Calculated properties

We ran r2SCAN0 on UO2 [Fm-3m] (on the r2SCAN+U structure) and found that its calculated band-gap energy is 3.79 eV. Experiment gives it a band gap of 2.1 eV (fluorite (cubic), single crystal, spectroscopic ellipsometry).